DFT results

Ga4N3As [P3m1] by PBEsol → volume 14 Å3/atom
Hg$_{2}$PbTe$_{4}$Zn [Pmm2, no. 25] by rVV10 → volume 38 Å3/atom
zincblende cadmium selenide, (110) plane strained biaxially by -1% by r2SCAN-L → volume 29 Å3/atom; vs measured: unstrained CdSe (P63mc): volume = 28.05 Å³/atom (diffraction)
BIn$_{3}$N$_{2}$P$_{2}$ [P$\bar{4}$m2, no. 115], (001) plane strained biaxially by -1.5% by PBEsol → volume 16 Å3/atom
CuNi [Pm$\bar{3}$m, no. 221] by HSE06 → volume 12 Å3/atom
Ti3Ir2NiAl3 [P-62m] by r2SCAN → volume 15 Å3/atom
NaBaZr2O6 [P4/mmm] by BEEF-vdW → volume 15 Å3/atom
Al$_{3}$Mo$_{3}$Nb$_{2}$TaTi$_{3}$ [Cmm2, no. 35] by r2SCAN → volume 16 Å3/atom